Crystal; Symmetry; System; Functional; Remark; Result; experiment
cubic lead titanate; -; -; HSE06; -; calculated smallest direct gap 2.73 eV; -
MnFeAl₄; P4/mmm, No. 123; no spin; r2SCAN; -; "shear modulus of elasticity 71 GPa; Young's modulus E 186 GPa"; -
Mg(ClO₄)₂·2H₂O; C2/m, No. 12; -; HSE06; -; calculated band gap 7.83 eV; -
Co₄RuGa(11-2); C2/m, No. 12; -; r2SCAN; -; surface energy per unit area 2.13 J m⁻²; -
Lu₁₇Al₆WO₃₆; P1, No. 1; -; r2SCAN; the magnetic order is undecided; "maximum local magnetic moment 1.41 μ_B; spontaneous magnetization 0.05 T; E(lowest non-FM order) − E(FM) 0.0 meV per magnetic atom"; -
Ge₃As₂Se₆; R-3m, No. 166; -; HSE06; -; "calculated smallest direct gap 0.60 eV; calculated band gap with SOC 0.55 eV"; -
Sr₃Nb₂O₇; I4/mmm, No. 139; -; HSE06; -; volume 13.8 A^3/atom; -
Sc₄HfN₅; I4/mmm, No. 139; -; r2SCAN; -; volume 11.4 A^3/atom; -
Li₂₄Nb₇WO₃₂; Cm, No. 8; -; HSEsol; -; ΔEf -2.51 eV per atom; -
Sr7MnSn8F48; Fm-3m; -; r2SCAN0; the magnetic order is undecided; "maximum local magnetic moment 4.40 μ_B; spontaneous magnetization 0.05 T"; -
LaYO2(O2); Cm; (11-1) surface; HSE06, as a correction to r2SCAN; -; "E_vac − EC (HSE06) 0.82 eV; ionisation energy (IE) of the most stable crystal face calculated with HSE06 6.25 eV"; -
Ti₄NbC₄(001); I4/m, No. 87; -; r2SCAN; -; surface energy per unit area 1.85 J m⁻²; -
Zr₂Fe₃Al; P6₃/mmc, No. 194; -; r2SCAN; -; "surface energy γ of the lowest-energy face in its most stable termination 1.52 J m⁻²; Φ (lowest-energy face, lowest-energy termination) 4.45 eV"; -
CaPrAlO₄; I4mm, No. 107; -; the study of doping limits (r2SCAN, against HSE06's band edges); -; "depth of the n-type pinning level below the bottom of the conduction band -0.01 eV; VBM-referenced Fermi energy at the hole-doping limit 1.35 eV; lower of the n-type and p-type doping limits -0.01 eV"; -
Na₉ScMo₆O₂₄; R-3, No. 148; -; HSE06; -; calculated band gap 5.72 eV; -
wurtzite magnesium telluride; -; -; r2SCAN; -; volume 33.8 A^3/atom; volume = 32.42 Å³/atom (diffraction)
ordered Ta₀.₅Nb₀.₅S₂; Pmmn, No. 59; -; r2SCAN+D4; -; volume 19.8 A^3/atom; -
AgGe₃Te₄(10-1); Pm, No. 6; -; RPBE; relaxed again to a c axis 8% longer than its try's; RPBE adsorption energy of H 0.32 eV; -
ordered MgTe₀.₈S₀.₂; I-4m2, No. 119; -; G0W0 with the Wannier-Mott model (from r2SCAN); with the binding by the Wannier-Mott model; "calculated optical energy gap from BSE on top of G0W0 3.83 eV; lowest direct excitonic transition energy from G₀W₀ and the Bethe–Salpeter equation 3.83 eV"; -
Y2Ta3Ge4; P21/c; (100) surface; r2SCAN; on (100), with the saddle 0.73 eV below the gas; H₂O dissociation barrier starting from the gas-phase molecule at the r2SCAN level 0.00 eV; -
NbGeAs; P4/nmm, No. 129; -; RPA on RPBE's orbitals, for r2SCAN's lowest face; -; E_surf (RPA) 1.34 J m⁻²; -
Cu11V6O26; P-1; -; r2SCAN+U+rVV10; -; bulk modulus 88 GPa; -
Mg₃TeO₆ (magnesium orthotellurate); R-3, No. 148; -; HSE06; -; "calculated smallest direct gap 5.47 eV; calculated band gap with SOC 5.23 eV"; -
Cu₁₆Al₁₅SbSe₁₆S₁₆; C2, No. 5; -; HSEsol; -; volume 19.9 A^3/atom; -
wolframite-type scandium niobate; P2/c, No. 13; F interstitial; r2SCAN; with the framework broken; binding energy Eb of one inserted F atom -0.15 eV; -
Ca2AlTiSi2O9F; P1; -; r2SCAN; -; magnetization M 0.00 μ_B/atom; -
Zr₃Zn₃N(211); Fd-3m, No. 227; -; r2SCAN+rVV10; -; surface energy per unit area 2.14 J m⁻²; -
LuAl31Sb16P16; C2; -; HSEsol; -; calculated band gap 1.73 eV; -
K₂Sr(CO₃)₂; R-3m, No. 166; -; r2SCAN+rVV10; -; bulk modulus 53 GPa; -
Zn2OSe; I-42d; (110) surface; r2SCAN; -; surface energy per unit area 0.57 J m⁻²; -
LaGeBi; Cmcm, No. 63; -; r2SCAN+rVV10; -; "theoretical density 8.22 g/cm^3; energy relative to competing phases 26 meV per atom; E_coh 4.46 eV per atom; electronic density of states at the Fermi level N(EF) 0.29 per eV per atom"; -
Y₄ScN₄; I4/m, No. 87; -; r2SCAN; -; "elongation of the equilibrium crystal habit 1; degree of flatness of the equilibrium particle shape 1.05; fractional area of the dominant set of symmetry-equivalent faces on the Wulff polyhedron 60 %; average surface energy of the equilibrium crystal shape 1.16 J m⁻²; E_f of a 5 nm nanoparticle -1.563 eV per atom; sphericity Ψ of the equilibrium particle shape 0.84"; -